Simulation summary

optB86b-vdW gives PbBi (Cmcm) a mean atomic volume of 32 Å3/atom. DFT-r2SCAN predicts that a (101̄0)-oriented GeSi₃ surface (#164) has a workfunction of 4.7 eV. DFT-r2SCAN gives Co5ZnGeSi (Pmmn) a mean atomic volume of 11 Å3/atom. DFT-r2SCAN gives Ga₁₃BiAs₁₂ (#146) a ρ_calc of 5.51 g cm⁻³, a formation energy with respect to competing phases of 15 meV/atom and an E_coh of 3.24 eV/atom. DFT-r2SCAN predicts that TbRu₂P₂ (#139) has a mean atomic volume of 16 Å3/atom. DFT-r2SCAN gives KSr2Ir6Si2As4 (I4/mmm) a magnetic moment per atom of 0.0 μ_B/atom. DFT-r2SCAN predicts that In7Re(BO3)8 (P-1) has a formation energy from the elements of -2.2 eV/atom. DFT-r2SCAN gives a (110)-oriented LiTa₄Os₅ surface (#12) a γ_surf of 3.0 J m⁻². DFT-HSE06 predicts that CaHf₁₅O₃₁ (#1) has a calculated band-gap energy (incl. SOC) of 5.06 eV. DFT-r2SCAN gives a (101̄0)-oriented lanthanum fluoride selenide surface (#194) an IP of 5.2 eV. r2SCAN+rVV10 predicts that InNbMoO7 (P21/m) has a formation energy from the elements of -2.3 eV/atom. vdW-DF-cx predicts that hafnium silicon telluride (#129) has a formation energy from the elements of -0.8 eV/atom. DFT-HSE06 predicts that Ni₇PtGa₁₆S₃₂ (#12) has a calculated band gap of 0.9 eV. r2SCAN+D4 predicts that Ti₃Te₇ (#59) has a formation energy from the elements of -0.7 eV/atom. DFT-r2SCAN gives Mn₇Ni₁₇Sn₈ (#225) a magnetic moment per atom of 1.0 μ_B/atom. DFT-HSE06 gives AgS3O10 (C2/c) a calculated band gap of 2.2 eV. DFT-r2SCAN gives the (109) surface of Mn2Fe3Co4Pd9 (P4/mmm) a γ_surf of 1.9 J m⁻². PBE0 gives Cs₃YI₆ (#14) a calculated band gap of 5.3 eV. the study of a defect (r2SCAN, against HSE06's band edges) gives germanium incorporated on the arsenic sublattice in BiAsO₃ (#2) a dopant formation energy at mid-gap of 1.09 eV. DFT-r2SCAN gives MoMnCo₂ (#225) a formation energy from the elements of -0.1 eV/atom. r2SCAN+rVV10 predicts that CaPt₄O₅ (#87) has a mean atomic volume of 14 Å3/atom. DFT-r2SCAN gives Y2CrO6 (Pnma) a magnetic moment per atom of 0.0 μ_B/atom. DFT-HSE06 gives CuGa₂Al(NH₃)Se₅ (#31) a calculated band gap of 0.5 eV. DFT-HSE06 predicts that Sn4Se3S5 (R3m) has a calculated band gap of 1.3 eV. Experiment gives SnS1.25Se0.75 (alloy, P-3m1) an optical gap of 1.71 eV (300 K, piezoreflectance).